First-principles data

DFT (r2SCAN) predicts that CdLuNO in Pmma, #51 (at the lattice parameters of MgLuNO) (remark: without LO-TO splitting) has an ω_max(Γ) of 619 cm-1.
MACE-MPA-0 (machine-learned potential) predicts that Ni5Sn in R32, #155 has a C44 of 52.65 GPa, a Poisson's ratio (Hill) of 0.339, a longitudinal sound velocity vl (polycrystalline) of 5.224 km/s, a polycrystalline shear wave velocity of 2.578 km/s and a θD from the mean sound velocity of 373.8 K.
AM05 predicts that ordered Zn0.25Hg0.75Te in P-43m, #215 has a cell volume per atom of 33.2 A^3/atom.
DFT (PBEsol) gives InGa2Al2As5 in Imm2 (remark: doubtful: two programs disagree under PBEsol) a one-third of the trace of the high-frequency dielectric tensor of 12.24 and an orientationally averaged refractive index in the long-wavelength limit of 3.498.
DFT (LDA) predicts that Li3PSe4 (lithium tetraselenophosphate) in P-43m, #215 has a lowest optical-branch frequency at the BZ center (negative for an imaginary mode) of 47.25 cm-1, a one-third of the trace of the high-frequency dielectric tensor of 3.427, an orientationally averaged refractive index in the long-wavelength limit of 1.851 and a signed birefringence (nε − nω) of 0.000.
When Mg3BN3 (P63/mmc) at ambient pressure is measured, the volume is 12.46 Å³/atom (diffraction). DFT (r2SCAN) predicts that Mg3BN3 in P63/m (at 3 GPa) has a cell volume per atom of 9.8 A^3/atom.
WC gives V2Pt3 in I4/mmm, #139 a density of electronic states g(E) within roughly 0.2 eV on either side of the Fermi level of 0.709 states/eV per atom.
DFT (PBEsol) gives AgLa2Y in I-4m2 (on the lattice of MgLa2Y) a ρλ along the c-axis of 11.97 10⁻¹⁶ Ω m².